DFT results

Ti₂MoAl₅ in No. 139 by r2SCAN → formation energy from the elements -0.3 eV per atom
TlHCl in No. 139 by r2SCAN → electron effective mass 0.63 m_0
Pb2ZnSnSe4 in P2/m by PBEsol → volume per atom 25 Å³ per atom
K₂Li₂ThO₄ in No. 12, -2.25% biaxial strain in (001), no Poisson relaxation by PBEsol → lowest zone-center optical phonon frequency (negative if imaginary) 78.52 cm-1, ε∞ (isotropic average) 3.264, zero-frequency electronic refractive index (directional average) 1.807
2H delafossite copper aluminum oxide, -0.8% (10-10) biaxial strain by HSEsol → lowest zone-center optical phonon frequency (negative if imaginary) 66.26 cm-1
In₃GaSe₃S in No. 160, strained +1.5% in shear between [1-100] and [0001] by r2SCAN+D3(BJ) (remark: without LO-TO splitting) → top zone-centre optical mode 278 cm-1
WMo₃N₄ in No. 164 by PBEsol → formation energy from the elements -0.5 eV per atom
Hg₃ZnTe₄ in No. 6 by PET-OMAD-S+D3(BJ) (machine-learned potential) → ω_max(Γ) of the simulation cell 188.5 cm-1
ZnTl₂SnSb₄ in No. 121 by MACE-MPA-0 (machine-learned potential) → volume per atom 35 Å³ per atom
BaZrAs₂O₈ in No. 12 by LDA → computed direct band gap 3.724 eV
Ba3Cu2AgO6 in C2/m by HSE06 → near-Fermi-level density of states (DOS, window half-width ≈ 0.4 eV) 0.140 states/eV per atom, mixing energy relative to BaCuO₂ and BaAgO₂ in the P4/mmm structure -19.73 meV atom⁻¹
SnPbGe₂Si₈ in No. 1 by TASK → electron effective mass 0.21 m_0
rock-salt cadmium sulfide, ε = +4.5% along [001], all other strain components zero by PBEsol (remark: without LO-TO splitting) → top zone-centre optical mode 146 cm-1 [lab value: CdS (F-43m): highest zone-centre phonon = 246 cm⁻¹ (film, 4.1 nm, 100 K, in situ resonant Raman)]
Al4PAsSb2 in Pmm2 by PET-OMat-S (machine-learned potential) (remark: without LO-TO splitting) → top zone-centre optical mode 386 cm-1
Zn₃In₂Se₆ in No. 146 by PET-OMat-S+D3(BJ) (machine-learned potential) → formation energy from the elements -0.6 eV per atom
K2AgF3 in Immm by r2SCAN → lowest zone-center optical phonon frequency (negative if imaginary) 73.08 cm-1, ε∞ (isotropic average) 2.341, zero-frequency electronic refractive index (directional average) 1.530
Hf₃ZrN₄ in No. 65 by r2SCAN → density ρ 12.10 g/cc, mean NN distance 2.253 angstrom, lattice parameter a 6.429 angstrom, cell length b 9.080 angstrom, cell length c 3.210 angstrom, average distance from the Zr site to its 6 nearest neighbors 2.306 angstrom
CsLiCdS₂ in No. 156 by WC → electron effective mass 0.21 m_0
wolframite nickel tungstate, +2% (001) biaxial strain by HSE06 (remark: not the ground state) → computed E_gap 3.7 eV [lab value: unstrained NiWO4 (wolframite, P2/c): band gap = 2.97 eV]
NaBeSb in No. 194 by r2SCAN+D3(BJ) → ω_max(Γ) of the simulation cell 540.4 cm-1
BaMg6Al2 in P4/mmm by SCAN → near-Fermi-level density of states (DOS, window half-width ≈ 0.2 eV) 0.387 states/eV per atom
Na₂SrPbBr₆ in No. 146 by MVS → computed direct band gap 4.722 eV
Al2BN2P in Imm2 by HSE06 → computed direct band gap 2.328 eV
vanadium in No. 227 by PBEsol → volume per atom 13 Å³ per atom [lab value: V (Im-3m): volume = 13.88 Å³/atom (diffraction)]
ZnTl₂SnAs₄ in No. 121 by r2SCAN → formation energy from the elements -0.1 eV per atom
Sc₂ZrTiAu₈ in No. 139 by HSE06 → near-Fermi-level density of states (DOS, window half-width ≈ 0.4 eV) 0.239 states/eV per atom, electron spin polarization in an energy window around EF 1.63 %, highest spin moment of any atom 0.985 μB
Zn2SiGePAs3 in P1 by TASK → electron effective mass 0.20 m_0
HfMnIrRh in F-43m by PET-OMat-S (machine-learned potential) → Hill shear modulus 55.94 GPa, isotropic Young's modulus in the Voigt–Reuss–Hill (VRH) scheme 151.9 GPa, C11 212.3 GPa, C12 161.7 GPa, C44 94.39 GPa, isotropic Poisson ratio (VRH) 0.358
NbPd in No. 51 by MACE-MPA-0 (machine-learned potential) → volume per atom 16 Å³ per atom
MnP-type nickel monosilicide, uniaxial strain ε = +2% along [100] by LDA → near-Fermi-level density of states (DOS, window half-width ≈ 0.2 eV) 0.241 states/eV per atom, E(ε) − E(0) 2.874 meV atom⁻¹, stress along the uniaxial loading direction (positive for tension) 4.019 GPa
Sc₄AuCu₃ in No. 123 by PET-MAD-S 1.6 (machine-learned potential) → bulk modulus 86 GPa
CsLaTe₂ in No. 194 by LDA → formation energy from the elements -1.5 eV per atom